First-principles data

1. MgZnO2 (space group P3m1), +1.5% biaxial strain in the (0001) plane: r2SCAN average high-frequency dielectric constant 3.500, static refractive index n(0) averaged over directions 1.871
2. cubic SZn: PBEsol average high-frequency dielectric constant 6.064; vs measured: electronic permittivity 5.105 (zincblende, polycrystal, CVD multispectral grade, high-frequency limit)
3. ZnTe (space group F-43m), -4.5% uniaxial strain along [110]: PBE (remark: doubtful) average high-frequency dielectric constant 9.061; vs measured: unstrained ZnTe (F-43m): electronic permittivity 7.28
4. layered hexagonal AlN: PBE average high-frequency dielectric constant 4.617, static refractive index n(0) averaged over directions 2.149, birefringence (n_e − n_o) 0.106; vs measured: AlN (P63mc): electronic permittivity 4.6, refractive index 2.1 (infrared)
5. C2SiZr (space group P63mc, No. 186), +3% biaxial strain parallel to (0001): PBEsol (remark: doubtful) average high-frequency dielectric constant 13.63, static refractive index n(0) averaged over directions 3.691